DFT results

Compound  Space group  System  Functional  Remark  Result  experimental value
AlInGa2O6  #164  +1% biaxial strain in the (0001) plane, other dimensions held  PBEsol+D3  doubtful  hole mass (harmonic mean over directions) 1.865 m_e  -
C49 TiSi2  Cmcm  -0.75% uniaxial strain along [010]  GGA-PBEsol  -  volume 13.8 Å³/atom  unstrained TiSi2 (Fddd): volume = 14.14 Å³/atom (diffraction)
LiCu4PSb2  P4/mmm  -  PBE+D3(BJ)  -  density of states within about 0.2 eV of the Fermi level 0.407 states/eV per atom  -
alpha-Si3N4  P31c  -  PBE0@PBE  -  calculated smallest direct gap 6.870 eV  optical gap = 5.6 eV (powder, diffuse reflectance edge)
In2NP  #156  -  GGA-PBE  -  density of states within about 0.2 eV of the Fermi level 0.123 states/eV per atom  -
SnGe4Si  P3m1  -  GGA-PBE  -  volume 25.3 Å³/atom  -
Cu3Au-type Ni3Pt  -  -  GGA-PBE  -  volume 12.3 Å³/atom  -
PbMg3S4  #160  -  GGA-PBEsol  -  calculated band gap 1.48 eV  -
lead zirconate titanate 50/50  #99  -  PW91  doubtful: it includes the strain energy of another functional's geometry  energy relative to the I4mm structure -10.50 meV/atom  -
GaAl2BP4  #6  +2% biaxial strain in the (001) plane  GGA-PBE  -  lattice constant a 7.628 Å; lattice constant b 3.779 Å; lattice constant c 10.43 Å; density 2.854 g/cm³; mean distance to the nearest neighbour 2.214 Å; shortest distance from P to its first shell of neighbours 2.007 Å  -
KMn2Nb3O10  #123  -  PBE+U  -  lattice constant a 3.947 Å; lattice constant c 15.10 Å  -
TaNbC2  P-6m2  +1.6% biaxial strain in the (0001) plane, other dimensions held  GGA-PBE  -  density of states within about 0.2 eV of the Fermi level 0.449 states/eV per atom; mean Fermi velocity 6.077 10⁵ m/s; energy relative to the unstrained cell 11.79 meV/atom; mean in-plane stress, positive in tension 8.520 GPa  -